How well do first-principles methods describe Fe3(SO4)4·2H2O (P21/c)?

Volume. Experiment gives 10.63 Å³/atom (diffraction). Calculations give 10.72 Å³/atom with r²SCAN+U.